Computed values

compound & symmetry & case & functional & remark & result & observed \\
\hline
NiSi2 & Fm-3m & +2% uniaxial strain along [111] & LDA & without LO-TO splitting & highest Γ-point phonon frequency 344 cm⁻¹ & - \\
GeSi₂C₃ & C2/m & - & PBEsol & - & average volume per atom 11.3 A^3/atom & - \\
gamma-TiCu & P4/nmm & -0.8% uniaxial strain along [100] & PBE & - & average volume per atom 14.4 A^3/atom & unstrained TiCu (P4/nmm): volume 14.22 Å³/atom (diffraction) \\
PbCdF4 & P4/mmm & +3% uniaxial strain along [110], other dimensions held & GLLB-SC & - & CBM effective mass 0.61 m_e & - \\